| Crystal | Space group | System | Method | Calculated energy gap [eV] | lab value |
|---|---|---|---|---|---|
| AsTaO4 | I41/a, #88 | - | HISS | 3.6 | - |
| Na2WO2F4 | C2/m, #12 | - | HSE06 | 4.3 | - |
| CdInGaSe2Te2 | C2, #5 | -2.4% uniaxial strain along [001] | PBEsol | 0.9 | - |
| MgIn2Se4 | I-4, #82 | - | r2SCAN | 1.9 | - |
| Ba3SrMg2P4 | Cm | - | HSE06 | 1.7 | - |
| Ba2HFCl2 | P-4m2, #115 | - | HSE12 | 5.4 | - |
| NaCdBi | F-43m, #216 | - | HSE06 | 0.0 | - |
| 2H-Si | - | +4.5% shear strain between [1-100] and [0001] | PBEsol | 0.2 | unstrained Si (4-layer polytype, P63/mmc): band gap 1.2 eV (optical transmission) |
| FeSi2 | P4/mmm, #123 | -2.4% biaxial strain in the (001) plane | HISS | 0.0 | unstrained FeSi2 (β, Cmce): band gap 0.85 eV (direct, approximate) |
| B3N2As | C222, #21 | - | evGW@r²SCAN | 2.0 | - |
| ordered Sc0.75Ga0.25N | Pmmn, #59 | on the lattice of Sc3InN4 | LDA | 0.4 | - |
| ordered Sc0.5In0.25Al0.25N | R-3m, #166 | +1% uniaxial strain along [0001] | HLE17 | 1.8 | - |